AlTi4N3 MAX phase: calculated and measured properties

Lattice thermal conductivity at 300 K: calculated: r2SCAN 32 W/(m K) | lab: 12 W/(m K) (thermal conductivity, ceramic)
Resistivity at 300 K: calculated: PBEsol 42.87 μΩ cm; r2SCAN 45.31 μΩ cm; phonons alone in r2SCAN, at 300 K 45.32 μΩ cm | lab: 261 μΩ cm (295 K, research group's compilation); 200 μΩ cm (ceramic)
Poisson's ratio: calculated: r2SCAN 0.19; HSE06 0.197; BLYP 0.2; PBE 0.197; r2SCAN+rVV10 0.194; PBE+D3 0.195; rev-vdW-DF2 0.197; PBE0 0.208; rVV10 0.198; SCAN 0.194; vdW-DF3-opt2 0.197; revPBE+D3 0.191; LDA 0.201; PBEsol 0.197 | lab: 0.22 (polycrystal, 295 K, ultrasonic pulse-echo)